First-principles data

We ran DFT-r2SCAN on tetragonal cadmium mercury zinc sulfide (CdHgZn₂S₄) [I4̄] (cell parameters taken from CdHgZn₂Se₄) (remark: without LO-TO splitting) and found that its highest optical phonon frequency at Γ is 254 cm-1.

When trigonal tin silicide (SnSi₇) [P3m1] (ε_biax = +2.4% in the (0001) plane) is calculated with MS-B86bl, the computed direct band gap is 0.170 eV.

We ran DFT-r2SCAN on SnTi2O [Cmmm] (remark: without LO-TO splitting) and found that its highest optical phonon frequency at Γ is 520 cm-1.

When tetragonal BiCa₄Te₂I [I4/mmm] is calculated with DFT-r2SCAN, the formation energy per atom is -1.67 eV/atom.

We ran DFT-r2SCAN on YLu3S8 [P1] (on the lattice of YSc3S8) and found that its static dielectric constant κ is 10.7.

We ran PBEsol+D3 on villiaumite (sodium fluoride) (ε_biax = -3% in the (111) plane) and found that its energy difference ΔE with respect to the unstrained lattice is 6.643 meV/atom and its average in-plane normal stress (+ tensile, − compressive) is -3.028 GPa.

We ran DD-r2SCANH on rhombohedral Mg₂NF [R3̄m] and found that its computed direct band gap is 2.994 eV.

We ran DFT-HSE06 on NiCuAl2 [R3m] and found that its average DOS within approximately ±0.2 eV of the Fermi level is 0.252 states/eV per atom and its ⟨vF⟩ is 7.699 10⁵ m/s.

We ran SCAN on HfNbZnIn [P4mm] (remark: doubtful: it includes the strain energy of another functional's geometry) and found that its formation energy per atom is -0.19 eV/atom.

We ran DFT-PBEsol on tetragonal Sr-Ca-Ga compound SrCa₂Ga [P4mm] and found that its average DOS within approximately ±0.2 eV of the Fermi level is 0.841 states/eV per atom, its ⟨vF⟩ is 3.357 10⁵ m/s, its VRH shear modulus G is 14.45 GPa, its VRH-averaged elastic modulus E is 35.89 GPa, its C11 is 45.09 GPa and its C12 is 10.29 GPa.

When ilmenite-type NiMnO₃ (ε_biax = -1% in the (0001) plane) is calculated with DFT-r2SCAN, the net spin moment is 0.20 μ_B/atom. Experiment gives unstrained NiMnO3 (ilmenite, R-3) a saturation moment per atom of 0.14 μB (approximate, per formula unit).

When rhombohedral lanthanum aluminate [R3̄c] is calculated with r2SCAN+D3(BJ)-ATM, the formation energy per atom is -3.67 eV/atom. When it is measured, the formation enthalpy is -1801.6 kJ/mol (perovskite, 298 K).

We ran DFT-HSE06 on monoclinic barium lanthanum sulfide (BaLaS₂) [C2/m] and found that its average DOS within approximately ±0.4 eV of the Fermi level is 0.343 states/eV per atom and its Γ-point frequency of the computational cell's topmost phonon branch is 243.1 cm-1.

We ran DFT-r2SCAN on monoclinic Ba₂Sb₂O₅ [P2₁/c] and found that its formation energy per atom is -2.22 eV/atom.

We ran AM05 on chalcopyrite copper indium sulfide [I4̄2d] and found that its average volume per atom is 21.2 Å3/atom. In experiments on it, the volume is 21.20 Å³/atom (diffraction).

When Si7C [I-42m] is calculated with DFT-PBEsol, the Debye temperature from elastic constants is 693.5 K.

We ran DFT-HSE06 on MgY3N [Pm-3m] (+3% biaxial strain in the (001) plane, other dimensions held) (remark: doubtful: the average over energy may be far from the value at the Fermi level itself, and can even change the other way) and found that its average DOS within approximately ±0.2 eV of the Fermi level is 0.573 states/eV per atom.

When L12 Cu₃Al (at a pressure of 3 GPa) is calculated with PET-OMAD-S (machine-learned potential), the average volume per atom is 11.7 Å3/atom.

We ran DFT-HSE06 on monoclinic magnesium zinc chloride (MgZn₃Cl₈) [C2] (remark: doubtful: it includes the strain energy of another functional's geometry) and found that its formation energy referenced to the I4̄2d phases of ZnCl₂ and MgCl₂ is 0.690 meV/atom.

When MgPbP2 [I-42d] is calculated with PET-OMAD-S (machine-learned potential) (remark: without LO-TO splitting), the highest optical phonon frequency at Γ is 350 cm-1.

When Sc2Ge [P-3m1] is calculated with HISS, the average DOS within approximately ±0.2 eV of the Fermi level is 0.512 states/eV per atom and the ⟨vF⟩ is 2.424 10⁵ m/s.

When tetragonal Ti-Cu-Al compound TiCuAl₂ [P4/mmm] is calculated with DFT (LDA), the average volume per atom is 13.8 Å3/atom.

When tetragonal Co-Ga-Al compound Co₃Ga₂Al [P4/mmm] is calculated with PET-OMat-S (machine-learned potential) (remark: without LO-TO splitting), the highest optical phonon frequency at Γ is 348 cm-1.

When beta′-molybdenum trioxide (ε_biax = -1% in the (001) plane) is calculated with CHGNet 0.3.0 (machine-learned potential) (remark: doubtful), the energy difference ΔE with respect to the unstrained lattice is 1.125 meV/atom and the average in-plane normal stress (+ tensile, − compressive) is -0.829 GPa.

We ran PET-OMat-S (machine-learned potential) on trigonal lithium indium phosphide (LiInP) [P3̄m1] and found that its incompressibility is 46 GPa.

We ran CHGNet 0.3.0 (machine-learned potential) on CoGe2 [Cmce] (+3.6% shear strain between [001] and [100]) and found that its energy difference ΔE with respect to the unstrained lattice is -0.055 meV/atom and its shear stress σs is 0.027 GPa.

We ran WC on tetragonal scandium manganese silver carbide (Sc₂MnAgC) [P4/mmm] and found that its average DOS within approximately ±0.4 eV of the Fermi level is 0.666 states/eV per atom and its maximum atom-resolved spin moment is 2.893 μB.

When tetragonal Ir₂LaB₂N [I4/mmm] (+1.6% uniaxial strain parallel to [001]) is calculated with DFT-PBEsol (remark: without LO-TO splitting), the highest optical phonon frequency at Γ is 1068 cm-1.

When hexagonal magnesium molybdenum nitride (MgMoN₂) [P6₃/mmc] is calculated with GLLB-SC, the computed E_gap is 1.18 eV.

We ran DFT-HSE06 on trigonal La-Ir compound La₂Ir [P3̄m1] and found that its formation energy per atom is -0.68 eV/atom.

We ran DFT-r2SCAN on MgZnSiS4 [Imma] and found that its electron effective mass m* is 0.22 m0.

When cubic molybdenum aluminum germanide (Mo₆AlGe) [Pm3̄] is calculated with DFT-r2SCAN, the mass per unit volume is 9.303 g/cm3, the average nearest-neighbour interatomic distance is 2.542 Å, the a-axis lattice constant is 4.940 Å, the average distance from Ge to its 12 nearest neighbors is 2.761 Å and the average distance from Al to its 12 nearest neighbors is 2.762 Å.